{"formula": "TaW3Ru2", "sg": "No. 35", "xc": "LDA", "mean density of states in a window of roughly ±0.2 eV centred on EF [states/eV per atom]": 0.982}
{"formula": "NaSrTeI", "sg": "R3m", "case": "on the lattice of NaCaTeI", "xc": "LDA", "computed lowest direct bandgap [eV]": 2.389}
{"formula": "MoAu2Ag", "sg": "No. 123", "xc": "MACE-MPA-0 (machine-learned potential)", "min. optical phonon freq. at Γ (imag. as negative) [1/cm]": 67.68}
{"formula": "GeSi3C3Sn", "sg": "Amm2", "xc": "SCAN", "computed electronic band gap [eV]": 0.00}
{"formula": "BaAu2P4", "sg": "No. 139", "xc": "PBEsol", "min. optical phonon freq. at Γ (imag. as negative) [1/cm]": 13.29, "phonon-limited basal-plane resistivity at 300 K [uOhm cm]": 239.5, "phonon-limited electrical resistivity ρc at 300 K [uOhm cm]": 99.21, "EPC constant λ": 1.304, "mean free path of electrons at 300 K [nm]": 2.801}
{"formula": "SrRu2GeAs", "sg": "No. 107", "case": "(001) plane strained biaxially by +1%", "xc": "HSE06", "computed electronic band gap [eV]": 0.00}
{"formula": "ordered Ba0.5Ca0.5ZnGe", "sg": "No. 44", "xc": "r2SCAN", "density [g/cm^3]": 5.040, "mean distance to the closest neighbouring atom [Å]": 2.771, "a-axis length [Å]": 4.338, "b-axis lattice constant [Å]": 18.25, "cell parameter along the c axis [Å]": 7.546, "average distance between Ba and its 12 nearest neighbours [Å]": 3.410}
{"formula": "scheelite-type calcium wolframate", "xc": "PBEsol", "GH [GPa]": 28.73, "VRH Young's modulus [GPa]": 77.13, "C11 [GPa]": 142.8, "C12 [GPa]": 70.64, "C13 [GPa]": 45.94, "lab value": "shear modulus 37.4 GPa (scheelite, single crystal, 298 K, isotropic average), Young's modulus 96 GPa, C11 143 GPa (single crystal, 293 K), C12 61 GPa (scheelite, single crystal, 298 K), C13 58.9 GPa (4.2 K, ultrasound velocities)"}